Calculated properties

Task: estimate the PBEsol result for NaZnAs (space group #194).
Answer: CBM effective mass 0.05 mₑ

Q: What does LDA give for C<sub>2</sub>H<sub>4</sub>O<sub>2</sub>SSe (space group #7) (under 1.5 GPa)?
A: The CBM effective mass is 0.90 mₑ.

Q: What does LDA give for C24H15BiF6O8S8 (space group P-1)?
A: The CBM effective mass is 2.40 mₑ.

Task: estimate the r2SCAN result for Ti<sub>2</sub>P<sub>2</sub>O<sub>9</sub> (space group #14) (remark: doubtful).
Answer: CBM effective mass 5.58 mₑ

Q: What does HSE06 give for CdHgS<sub>2</sub> (space group #33) (-1.5% (001) biaxial strain)?
A: The CBM effective mass is 0.12 mₑ.

Q: What does r2SCAN give for Ba<sub>3</sub>SrPd<sub>4</sub>Te<sub>4</sub> (space group #5) (+1.5% (010) biaxial strain, out-of-plane dimension fixed)?
A: The CBM effective mass is 0.15 mₑ.

Task: estimate the PBEsol result for Mg<sub>2</sub>GeO<sub>4</sub> (space group #227) (under 2.5 GPa).
Answer: CBM effective mass 0.33 mₑ

Task: estimate the r2SCAN result for SrPdF6 (space group R-3) (remark: doubtful).
Answer: CBM effective mass 3.41 mₑ

Task: estimate the r2SCAN result for Rb<sub>2</sub>KAg<sub>3</sub>Sb<sub>2</sub> (space group #166) (+1% (10-10) biaxial strain).
Answer: CBM effective mass 0.35 mₑ

Task: estimate the r2SCAN result for La<sub>4</sub>N<sub>2</sub>O<sub>3</sub> (space group #12).
Answer: CBM effective mass 1.02 mₑ

Task: estimate the r2SCAN result for davemaoite (CaSiO<sub>3</sub>) (space group #221).
Answer: CBM effective mass 0.38 mₑ

Q: What does r2SCAN give for LuVNO (space group P4/mmm)?
A: The CBM effective mass is 0.31 mₑ.

Q: What does r2SCAN+D3(BJ) give for C<sub>20</sub>H<sub>16</sub>Br<sub>2</sub> (space group #2) (-0.8% (001) biaxial strain)?
A: The CBM effective mass is 1.46 mₑ.

Task: estimate the r2SCAN+rVV10 result for Si4H8N2S2 (space group C2/c) (-1% biaxial strain in the (100) plane).
Answer: CBM effective mass 1.32 mₑ

As measured, MoSe2 (1H monolayer, P63/mmc) has an electron mass of 0.8 m_e (monolayer, temperature dependence of Shubnikov-de Haas oscillation amplitude).
Q: What does r2SCAN+D3(BJ) give for MoSe<sub>2</sub> (space group #187) (under 1.5 GPa)?
A: The CBM effective mass is 0.63 mₑ.

Q: What does PBEsol give for PbZn2O3 (space group Immm)?
A: The CBM effective mass is 0.92 mₑ.

Q: What does PBEsol give for Ag<sub>2</sub>POF<sub>5</sub> (space group #44) (using the Ag<sub>2</sub>AsOF<sub>5</sub> cell parameters)?
A: The CBM effective mass is 0.58 mₑ.

Q: What does PBEsol+D3 give for Rb<sub>2</sub>SBr<sub>4</sub> (space group #139) (sheared by +1.5% between the [100] and [001] axes) (remark: doubtful)?
A: The CBM effective mass is 0.60 mₑ.

Q: What does PBEsol give for BeZn<sub>3</sub>Se<sub>4</sub> (space group #215) (ε_[001] = -1.5%, uniaxial)?
A: The CBM effective mass is 0.13 mₑ.

Q: What does revTPSS give for Cs<sub>5</sub>AuO<sub>2</sub>Te (space group #123) (ε_[001] = +1.5%, uniaxial) (remark: doubtful)?
A: The CBM effective mass is 0.59 mₑ.

Q: What does LDA give for LiSb3O8 (space group C2/m)?
A: The CBM effective mass is 0.29 mₑ.

Q: What does HLE17 give for SnGe<sub>3</sub>Te<sub>4</sub> (space group #166) (remark: doubtful)?
A: The CBM effective mass is 0.08 mₑ.

Task: estimate the r2SCAN+rVV10 result for SnSi<sub>5</sub>C<sub>6</sub> (space group #146).
Answer: CBM effective mass 0.38 mₑ

Task: estimate the rev-vdW-DF2 result for B2S2O9 (space group C2) (+1.5% biaxial strain in the (001) plane, other dimensions held).
Answer: CBM effective mass 0.68 mₑ

Q: What does r2SCAN give for Cd<sub>2</sub>ZnS<sub>2</sub>Se (space group #156) (under 6 GPa)?
A: The CBM effective mass is 0.15 mₑ.

Q: What does GFN1-xTB (tight binding) give for 2H-WS2 (space group P63/mmc) (+1.2% shear strain between [11-20] and [1-100]) (remark: doubtful)?
A: The CBM effective mass is 0.89 mₑ.

Q: What does PBEsol give for Sc2LiAgTe4 (space group Ima2)?
A: The CBM effective mass is 0.61 mₑ.

Q: What does GLLB-SC give for Al2SSe2 (space group Cc) (+1% uniaxial strain along [001], other dimensions held)?
A: The CBM effective mass is 0.28 mₑ.

Q: What does PBEsol give for Al3GaNPAs2 (space group Cm)?
A: The CBM effective mass is 0.16 mₑ.

Task: estimate the OFR2 result for Ac2O3 (space group P-3m1) (-3% biaxial strain in the (0001) plane, other dimensions held).
Answer: CBM effective mass 0.90 mₑ

Task: estimate the mTASK result for Mg<sub>2</sub>Cd<sub>2</sub>Se<sub>3</sub>Te (space group #5).
Answer: CBM effective mass 0.26 mₑ

Q: What does rVV10 give for C3H5N3O8 (space group Cmc21) (-1.5% biaxial strain in the (001) plane, other dimensions held) (remark: doubtful)?
A: The CBM effective mass is 6.33 mₑ.